Simulation summary

* orthorhombic PtSn₄ (space group Ccce, No. 68): DFT (r2SCAN) (remark: doubtful: the k-mesh, or the interpolation on it, may be too coarse) a-axis lattice constant 6.460 Å, b 11.46 Å, c-axis lattice parameter 6.459 Å [measured: a = 6.426, b = 11.381, c = 6.397 Å (diffraction, on the paper's own axes)]
* W6PtRh (space group P4/mmm), -2% uniaxial strain along [001]: DFT (r2SCAN) a-axis lattice constant 3.997 Å, c-axis lattice parameter 7.763 Å, mass density 18.75 g/cc, nearest-neighbor distance averaged over all atoms 2.781 Å, shortest center-to-vertex distance in the W coordination polyhedron 2.775 Å, longest W–X distance (X = first-shell neighbor) 2.827 Å
* orthorhombic La₂O₃ (lanthanum sesquioxide) (space group Pnma, No. 62), +1% biaxial strain in the (100) plane: DFT (r2SCAN) a-axis lattice constant 6.244 Å, b 3.632 Å, c-axis lattice parameter 14.09 Å, mass density 6.776 g/cc, nearest-neighbor distance averaged over all atoms 2.410 Å, shortest center-to-vertex distance in the O coordination polyhedron 2.362 Å [measured: unstrained La2O3 (hexagonal, P-3m1): density = 6.51 g/cm³ (X-ray)]
* MoWPt4Si6 (space group Pm), -2% biaxial strain in the (001) plane: DFT (r2SCAN) a-axis lattice constant 5.390 Å, b 3.429 Å, c-axis lattice parameter 9.340 Å, mass density 11.82 g/cc, nearest-neighbor distance averaged over all atoms 2.424 Å, shortest center-to-vertex distance in the Mo coordination polyhedron 2.496 Å